Computed values

| Formula | Symmetry | Case | Functional | Remark | Result | observed |
|---|---|---|---|---|---|---|
| orthorhombic Pt₄Ce₃Ge₂Si₂ | Immm | at 6 GPa | MS-B86bl | - | largest spin moment on one atom 0.557 μB | - |
| orthorhombic Mn₂BaNP | Cmcm | - | hybrid DFT (HSE06) | not the ground state | largest spin moment on one atom 3.223 μB | - |
| tetragonal Co₄Si | I4/m | spins parallel | LDA (VWN) | - | largest spin moment on one atom 0.961 μB | - |
| cubic copper(II) bromide (CuBr₂) | Pa3̄ | - | DFT-LDA | doubtful | largest spin moment on one atom 0.000 μB | CuBr2 (C2/m): ordered moment = 0.39 μB (for Cu, 1.8 K, neutron powder diffraction) |
| cubic CuCo | Pm3̄m | - | DFT (r2SCAN) | - | largest spin moment on one atom 1.875 μB | - |
| MnTiO₃-II | - | - | LAK | - | largest spin moment on one atom 4.453 μB | ordered moment = 3.9 μB (for Mn, at 2 K, by neutron diffraction) |
| orthorhombic MnCa₃N₃ | Cmcm | - | AM05 | not the ground state; doubtful: the smearing may have much effect on the result | largest spin moment on one atom 1.431 μB | - |
| tetragonal Al₂InVBa₂S₈ | P4̄2m | - | DFT-LDA | - | largest spin moment on one atom 1.743 μB | - |
| trigonal VTiZr₂S₈ | P3̄m1 | at 4 GPa | SCAN | - | largest spin moment on one atom 1.238 μB | - |
| rhombohedral UTlF₆ | R3̄ | - | DFT (r2SCAN) | - | largest spin moment on one atom 1.102 μB | - |
| cubic ZnCr | Pm3̄m | - | hybrid DFT (HSE06) | - | largest spin moment on one atom 3.784 μB | - |
| CuAs2O4 | P42/mbc | +1.5% biaxial strain in the (110) plane | rev-vdW-DF2 | - | largest spin moment on one atom 0.611 μB; energy relative to the unstrained cell 1.942 meV/atom; mean in-plane stress, positive in tension 1.565 GPa | - |